DFT-LDA run on Pb3SSe2 in P-3m1 (remark: without LO-TO splitting) finished: highest Γ-point phonon frequency = 204 1/cm
PET-OMat-S (machine-learned potential) run on Hg2Zn3S2Se3 in Imm2, #44 finished: modulus of rigidity (Hill average) = 21.22 GPa, Young's modulus (Voigt–Reuss–Hill average) = 56.22 GPa, ν (Hill average) = 0.325, longitudinal sound speed in the polycrystalline material = 3.687 km s⁻¹, speed of sound (shear waves, polycrystal) = 1.878 km s⁻¹, Debye temperature ΘD from the average sound velocity = 214.9 K
PET-OMat-S (machine-learned potential) run on Hf5RhRu4 in P4/mmm, #123, -2% biaxial strain parallel to (001) finished: ΔE vs. the undeformed cell = 14.63 meV/atom, average in-plane stress (tensile positive) = -6.612 GPa
DFT (PBEsol) run on V2Rh2GaAl in P-6m2, #187 finished: calculated electronic band gap = 0.0 eV
rSCAN run on Ti5Mg2 in C2/m, #12 finished: DOS near EF (about ±0.2 eV) = 1.250 states/eV per atom
PBEsol+D3(BJ) run on Na3TeF in Pm-3m, #221, +0.5% biaxial strain parallel to (001) finished: ΔE vs. the undeformed cell = 0.116 meV/atom, average in-plane stress (tensile positive) = 0.420 GPa
r2SCAN meta-GGA run on SrNi2Ga2 in Fddd finished: mean atomic volume = 19 Å³/atom
DFT-LDA run on C2H10N2OTe3W in P21/c, #14 (remark: doubtful: it includes the strain energy of another functional's geometry) finished: ΔEf = -0.4 eV/atom
DFT (PBEsol) run on LiICl2 in P63/mmc, #194 finished: ΔEf = -1.1 eV/atom
MS0 run on Au2Cr2O7 in C2/m (remark: doubtful: it includes the strain energy of another functional's geometry) finished: ΔEf = -1.0 eV/atom
DFT (PBEsol) run on Na3Ca3Sb2Bi in P-62m, #189 (remark: without LO-TO splitting) finished: highest Γ-point phonon frequency = 223 1/cm
BLYP run on Ta2V3Rh in R-3m finished: DOS near EF (about ±0.2 eV) = 1.181 states/eV per atom
r2SCAN meta-GGA run on alpha-NiMoO4 finished: largest single-site spin moment (m_max) = 1.659 Bohr magnetons; vs expt.: ordered moment = 1.45 μB (for Ni, 1.5 K, neutron powder diffraction)
r2SCAN meta-GGA run on Ba5Bi2OSe in P4/mmm, #123 finished: single-crystal elastic constant C13 = 19.27 GPa, single-crystal elastic constant C33 = 65.31 GPa, single-crystal elastic constant C44 = 17.75 GPa, ν (Hill average) = 0.251, longitudinal sound speed in the polycrystalline material = 3.290 km s⁻¹, speed of sound (shear waves, polycrystal) = 1.898 km s⁻¹
r2SCAN+D3(BJ) run on NbS2 in R-3m, #166, uniaxial strain ε = -3% along [11-20] finished: cell parameter along the c axis = 18.21 Å, ρ_calc = 4.467 g/cm^3, mean NN distance = 2.462 Å, minimum first-shell distance around S = 2.462 Å, first-shell S bond distance (max.) = 2.475 Å, average transverse strain = 0.620 %; vs expt.: unstrained NbS2 (rhombohedral, R3m): density = 4.4 g/cm³ (298 K)
Hartree-Fock run on Na2CdBr4 in Cmmm, -0.75% uniaxial strain along [001] finished: strong-absorption edge at α = 10 × 10⁴ cm⁻¹ = 11.45 eV, optical reflectivity at a wavelength of 589 nm = 4.021 %, real refractive index (589 nm) = 1.502, imaginary part of the refractive index at 589 nm = 0.000, real refractive index (193 nm) = 1.570, imaginary part of the refractive index at 193 nm = 0.000
HSE06 hybrid DFT run on HgSnBi2 in Fm-3m, #225, P = 4.5 GPa finished: calculated electronic band gap = 0.0 eV
MACE-MPA-0 (machine-learned potential) run on Ti2AuAg in Pmm2, #25 (remark: without LO-TO splitting) finished: highest Γ-point phonon frequency = 200 1/cm
DFT (PBEsol) run on NpMn2Ge2 in I4/mmm (remark: not the ground state) finished: DOS near EF (about ±0.2 eV) = 1.914 states/eV per atom, spin polarization near the Fermi level = 75.97 %, largest single-site spin moment (m_max) = 3.302 Bohr magnetons
HSE06+D3 run on C4H4O2 in P-1, #2, P = 2 GPa finished: calculated electronic band gap = 5.1 eV
LAK run on Mg5HgS4Se2 in P3m1, -1.5% biaxial strain in the (11-20) plane finished: effective mass of electrons = 0.29 m_e
HSE06 hybrid DFT run on Cs6AgAuSe2 in P-6m2, #187 finished: ΔEf = -0.6 eV/atom
HSE06 hybrid DFT run on Cd2Zr3O8 in C2/m, +1.5% biaxial strain in the (010) plane finished: calculated minimum direct energy gap = 4.786 eV, ΔE vs. the undeformed cell = 4.126 meV/atom, average in-plane stress (tensile positive) = 3.307 GPa
rev-vdW-DF2 run on CdGe2Br6 in C2/m, #12 finished: strong-absorption edge at α = 10 × 10⁴ cm⁻¹ = 3.135 eV, optical reflectivity at a wavelength of 589 nm = 21.66 %, real refractive index (589 nm) = 2.741, imaginary part of the refractive index at 589 nm = 0.000, real refractive index (193 nm) = 0.849, imaginary part of the refractive index at 193 nm = 1.290